PtCo₅Al₂ [#166]; PET-OMat-S (machine-learned potential); lowest optical phonon at the zone centre (negative if imaginary): 95.28 cm⁻¹
RuNiSi₄ [#166]; PET-OMat-S (machine-learned potential); shear modulus (Hill average): 31.95 GPa; Young's modulus (Hill average): 89.50 GPa; elastic constant C11: 185.2 GPa; elastic constant C12: 132.1 GPa; elastic constant C13: 123.9 GPa; elastic constant C33: 226.4 GPa
CsCdClI2 [Pmmm], +0.5% biaxial strain in the (010) plane; PBE (remark: doubtful); hole mass (harmonic mean over directions): 0.639 m_e
marcasite-type RuSb₂, (001) in-plane biaxial strain of +2.4%, no out-of-plane cell relaxation; PW91 (remark: doubtful: the gap is so narrow that the bands may be crossed or inverted); calculated band gap: 0.04 eV; vs lab value: unstrained RuSb2 (Pnnm): band gap 0.3 eV (powder, 300 K, thermal activation of conductivity)
GdIn [#221]; PET-OMat-S (machine-learned potential); elastic constant C11: 45.80 GPa; elastic constant C12: 55.89 GPa; elastic constant C44: 43.46 GPa
Pb₃Ge₃Si₄ [#44]; MACE-MPA-0 (machine-learned potential) (remark: doubtful: it relaxed to a cell whose proportions differ from the given one's by over 8%; without LO-TO splitting); highest zone-center phonon frequency: 362 cm-1
KLaTi2O6 [Fm-3m]; MS2; mean electron effective mass: 0.58 m_e
GdGa2AlO6 [R3], -0.75% uniaxial strain along [0001]; PBEsol; calculated band gap: 3.24 eV
CdPtAs₂ [#160]; r2SCAN; calculated band gap: 0.00 eV
scacchite (MnCl₂); rev-vdW-DF2 (remark: not the ground state); lowest optical phonon at the zone centre (negative if imaginary): 136.9 cm⁻¹
SiC [#187], +2% strain applied along the [11̄00] axis; LDA; volume: 13.2 Å³/atom; vs lab value: unstrained SiC (R3m): volume 10.33 Å³/atom (diffraction)
PdTl₂Si₂ [#164]; PET-OMAD-S (machine-learned potential) (remark: without LO-TO splitting); highest zone-center phonon frequency: 453 cm-1